Simulation summary

Y2ScAlN4 [P2/m, #10] by DFT-PBEsol => bulk modulus B0 189 GPa
rock-salt LaS [Fm-3m] by WC => bulk modulus B0 91 GPa; vs measured: bulk modulus = 89 GPa
ordered ZnSe0.5Te0.5 [P3m1, #156] by PET-OMat-S+D3(BJ) (machine-learned potential) => bulk modulus B0 54 GPa
half-Heusler TiNiGe [F-43m, #216] by MACE-MPA-0 (machine-learned potential) => bulk modulus B0 139 GPa
Cd2HgTe3 [P3m1] by PET-OMat-S+D3(BJ) (machine-learned potential) => bulk modulus B0 39 GPa
ordered Sc0.5Al0.5N [P3m1, #156] by SevenNet-0 (machine-learned potential) => bulk modulus B0 163 GPa
Hf2Zr3In [P-6m2, #187] by PET-OMat-S (machine-learned potential) => bulk modulus B0 93 GPa
GaSc6InN8 [C2/m, #12] by SevenNet-0 (machine-learned potential) => bulk modulus B0 196 GPa
L12 Fe3Pt by DFT-PBEsol => bulk modulus B0 182 GPa
GeSi11 [Cm, #8] by GFN1-xTB (tight binding) => bulk modulus B0 82 GPa
FeIr2Sn3 [Cmmm] by MACE-MPA-0 (machine-learned potential) => bulk modulus B0 137 GPa
rocksalt hafnium monoboride [Fm-3m, #225] by DFT (r2SCAN) => bulk modulus B0 179 GPa
MgZnSSe [P3m1] by CHGNet 0.3.0+D3(BJ) (machine-learned potential) => bulk modulus B0 56 GPa
TiGeSi2O8 [Imm2, #44] by MACE-MPA-0 (machine-learned potential) => bulk modulus B0 239 GPa
elemental silicon [Ia-3, #206] by GFN1-xTB (tight binding) => bulk modulus B0 70 GPa; vs measured: bulk modulus = 117 GPa (Si-III (bc8), pressure derivative fixed at 5, compression)
Fe3Co3PtNi5 [Pm] by EAM (force field) => bulk modulus B0 170 GPa
rocksalt indium mononitride [Fm-3m, #225] by AM05 => bulk modulus B0 167 GPa; vs measured: bulk modulus = 170 GPa
RuAl2 [I4/mmm] by DFT-PBE => bulk modulus B0 166 GPa
YSb5O12 [R-3m, #166] by MACE-MPA-0 (machine-learned potential) => bulk modulus B0 94 GPa
cadmium(II) selenide [P3221, #154] by DFT-PBE => bulk modulus B0 36 GPa; vs measured: CdSe (wurtzite, P63mc): bulk modulus = 53 GPa
Mg2Au3Zn [R-3m] by MACE-MPA-0 (machine-learned potential) => bulk modulus B0 87 GPa
B2 LuHg by DFT-PBE => bulk modulus B0 72 GPa
CaMoSe2Cl [I-4m2] by PET-OMat-S (machine-learned potential) => bulk modulus B0 40 GPa
ordered HgS0.5Se0.5 [Cm, #8] by PET-OMAD-S (machine-learned potential) => bulk modulus B0 53 GPa
copper by DFT-PBEsol => bulk modulus B0 166 GPa; vs measured: bulk modulus = 140 GPa (cold-drawn)
ordered Ge0.5Si0.5S2 [I-4, #82] by PET-OMat-S (machine-learned potential) => bulk modulus B0 22 GPa
tellurium [Pm-3m, #221] by revPBE+D3(BJ) => bulk modulus B0 62 GPa; vs measured: Te (P3221): bulk modulus = 19 GPa
ordered Sc0.8In0.2N [R-3m, #166] by PET-MAD-S 1.6 (machine-learned potential) => bulk modulus B0 197 GPa
Hg2ZnS3 [I-4m2] by PET-OMat-S+D3(BJ) (machine-learned potential) => bulk modulus B0 61 GPa
Al2AsSb [R3m] by DFT-PBE => bulk modulus B0 55 GPa
barium titanium oxide [Pm-3m, #221], keeping the PbTiO3 lattice by PET-MAD-S 1.6 (machine-learned potential) => bulk modulus B0 203 GPa; vs measured: unstrained BaTiO3 (cubic perovskite, Pm-3m): bulk modulus = 200 GPa
YCuSe2 [P21/c, #14] by PET-OMat-S+D3(BJ) (machine-learned potential) => bulk modulus B0 72 GPa